Simulation summary

rhombohedral CuGaPCl in R3m, rhombohedral, uniaxial [0001] strain of +1.5%; PET-MAD-S 1.6 (machine-learned potential); energy difference ΔE with respect to the unstrained lattice: 1.379 meV per atom; stress along the uniaxial loading direction (positive for tension): 1.506 GPa
trigonal ordered Hg$_{0.5}$Cd$_{0.5}$Se in P3m1, trigonal; DFT-HSE06; theoretical E$_{g}$^dir: 0.194 eV
orthorhombic YSc$_{2}$In$_{2}$N$_{5}$ in Imm2, orthorhombic, (001)-plane biaxial strain: +1%; DFT (LDA); conduction-band effective mass: 0.27 m_0
CuAlTe2 in P3m1; MACE-MPA-0 (machine-learned potential) (remark: without LO-TO splitting); highest Γ-point phonon frequency: 324 cm⁻¹
B2 NiAl in Pm-3m; DFT-r2SCAN; V/N: 12 Å3/atom [experiment: volume 11.96 Å³/atom (diffraction)]
MgCd2HgSe4 in Pmm2, -3% uniaxial strain along [010]; DFT-PBE; longest Hg bond length in the first coordination shell: 2.703 angstrom; average transverse strain: 1.000 %
α-Sn, uniaxial [001] strain of -0.8%; PW91; D(E) averaged from about 0.2 eV below to about 0.2 eV above E$_{F}$: 0.063 states/eV per atom
ferroelectric LiNbO3 in R3c, -2% uniaxial strain along [1-100]; DFT-PBEsol; ε$_{s}$: 37 [experiment: unstrained LiNbO3 (R3c): static permittivity 28 (single crystal, along polar axis)]
orthorhombic Mn$_{2}$Co$_{2}$N in Cmmm, orthorhombic, uniaxial [100] strain of +1%; DFT-PBE; V/N: 11 Å3/atom
B8 FeO in P63/mmc, +1.5% uniaxial strain along [11-20]; PET-OMat-S (machine-learned potential) (remark: doubtful: it relaxed to a cell whose proportions differ from the given one's by over 8%); V/N: 11 Å3/atom [experiment: unstrained FeO (R-3m): volume 10.05 Å³/atom (10 K, diffraction)]
monoclinic ordered CGe$_{0.5}$Si$_{2.5}$ in Cm, monoclinic; DFT-PBEsol; density ρ: 3.267 g cm⁻³; ⟨d$_{NN}$⟩: 1.905 angstrom; lattice parameter a: 7.085 angstrom; b lattice parameter: 7.034 angstrom; unit cell dimension c: 4.839 angstrom; ∠(a, c) of the conventional cell: 92.11 deg
beta-Ag$_{2}$Te; PET-OMat-S (machine-learned potential); V/N: 23 Å3/atom [experiment: volume 22.56 Å³/atom (297 K, diffraction)]
trigonal Sc$_{2}$AlN$_{3}$ in P-3m1, trigonal; DFT-PBE; Debye temperature (elastic): 884.2 K
tetragonal In$_{2}$ScAlO$_{6}$ in P4/mmm, tetragonal; DFT-PBE; V/N: 12 Å3/atom
tetragonal Rb$_{3}$NbO$_{8}$ in I-42m, tetragonal, (100)-plane biaxial strain: -1%; DFT-r2SCAN; unit cell dimension c: 7.891 angstrom; density ρ: 4.004 g cm⁻³; ⟨d$_{NN}$⟩: 1.863 angstrom; shortest O–neighbor distance in the first coordination shell: 1.496 angstrom; longest O bond length in the first coordination shell: 1.496 angstrom [experiment: unstrained Rb3NbO8 (I-42m): a = 7.061, c = 8.063 Å (single crystal, single-crystal X-ray diffraction)]
trigonal Mg$_{2}$CdPAs in P3m1, trigonal, (0001)-plane biaxial strain: -1.2%; SevenNet-l3i5 (machine-learned potential) (remark: without LO-TO splitting); highest Γ-point phonon frequency: 302 cm⁻¹
trigonal Pb$_{2}$SnNb$_{3}$O$_{9}$ in P-3m1, trigonal, (0001)-plane biaxial strain: -1.6%; DFT-r2SCAN; lattice strain Δd/d$_{0}$ of the (0001) planes: 2.764 %
InAl3As4 in P2/m; DFT-r2SCAN; lattice parameter a: 6.171 angstrom; b lattice parameter: 3.800 angstrom; unit cell dimension c: 6.643 angstrom; density ρ: 5.282 g cm⁻³; ⟨d$_{NN}$⟩: 2.626 angstrom; ∠(a, c) of the conventional cell: 91.22 deg
NiFe in Pmmn; DFT (LDA); magnetic moment: 1.5 μ_B/atom [experiment: Fe0.5Ni0.5 (alloy, Fm-3m): saturation moment per atom 1.56 μB (single crystal, 300 K, disordered, volume magnetization)]
orthorhombic ordered In$_{0.8}$Ga$_{0.2}$P in Imm2, orthorhombic, uniaxial [001] strain of +3%; DFT-PBE; V/N: 26 Å3/atom
trigonal TaMoS$_{2}$Se$_{2}$ in P3m1, trigonal; PBE+D3(BJ); density ρ: 7.178 g cm⁻³; ⟨d$_{NN}$⟩: 2.477 angstrom; lattice parameter a: 3.290 angstrom; unit cell dimension c: 12.32 angstrom; average Ta-site bond length (6 nearest neighbors): 2.516 angstrom
monoclinic ordered ZnIn$_{0.5}$Al$_{1.5}$O$_{4}$ in Cm, monoclinic, uniaxial [100] strain of -1%; PBEsol+D3(BJ); theoretical E$_{g}$^dir: 2.343 eV
hexagonal CaAu$_{5}$ in P6/mmm, hexagonal; MACE-MPA-0 (machine-learned potential); V/N: 21 Å3/atom
cubic AgZn in Pm-3m, cubic, lattice parameters set to MnZn values; DFT-PBE; theoretical energy gap: 0.0 eV [experiment: unstrained AgZn (phase not stated): band gap 0 eV (metallic, no gap)]